Simulation summary

Formula & Space group & Case & Method & Remark & Result & experiment \\
\hline
MgTaN2 & R-3m & - & DFT-r2SCAN & - & formation energy from the elements -1.28 eV per atom & - \\
tetragonal Ag15InGaP15N32 & I-4 & - & r²SCANh & - & magnetic moment 0.00 μB per atom & - \\
Pt2Nb11N10 & P3m1 & - & DFT-r2SCAN & - & calculated energy gap 0.00 eV & - \\
orthorhombic dichromium boride & - & (133) surface plane & DFT-r2SCAN & - & surface energy per unit area 3.16 J m⁻² & - \\
monoclinic Mo2Te3 (molybdenum telluride) & C2/m & (001) surface plane & rev-vdW-DF2 & - & workfunction 4.36 eV & - \\
monoclinic Cu2SiSe3 & P21/c & hydrogen interstitial (H_i) & r²SCAN+rVV10, against HSE06's band edges & - & deepest defect level measured from the nearest band edge 0.68 eV; donor depth below Ec 1.23 eV; defect acceptor level above the valence band edge 0.68 eV & - \\
cubic CaNiSi (calcium nickel silicide) & P213 & - & DFT-r2SCAN & - & formation energy from the elements -0.58 eV per atom & - \\
monoclinic OsGe2 (osmium digermanide) & C2/m & (111) surface plane & r²SCAN+rVV10 & - & workfunction 4.91 eV & - \\
VMnAu2 & P4mm & - & DFT-r2SCAN & - & largest atomic magnetic moment 3.84 μ_B; magnetisation μ0M 0.19 T; magnitude of the spin polarisation of the Fermi-level density of states 31 % & - \\
kumtyubeite (Ca5Si2O8F2) & - & - & DFT-HSE06 & - & calculated energy gap 6.49 eV & - \\
monoclinic SmBO3 (samarium borate) & C2/c & - & DFT-HSE06 & - & formation energy from the elements -3.19 eV per atom & - \\
TaN & P-62m & - & revTPSS & - & atomic volume 11.3 Å^3/atom & volume = 11.34 Å³/atom (diffraction) \\
Na3Li2NbO4(O2) & C2/c & - & DFT-r2SCAN & - & magnetic moment 0.00 μB per atom & - \\
hexagonal Sc3Ti2Si3 (scandium titanium silicide) & P63/mcm & - & DFT-r2SCAN & the magnetic order is undecided & magnetic moment 0.26 μB per atom & - \\
tetragonal Zr-Ga compound ZrGa3 & I4/mmm & (112) surface plane & DFT-r2SCAN & - & surface energy per unit area 1.32 J m⁻² & - \\
monoclinic Cu2NiO4 (copper nickel oxide) & C2/c & (010) surface plane & r²SCAN+U & - & adsorption energy of H2O at a cation site -0.45 eV; adsorption energy of NH3 at a cation site -0.63 eV; H2O adsorption energy minus NH3 adsorption energy on a metal/metalloid cation 0.18 eV & - \\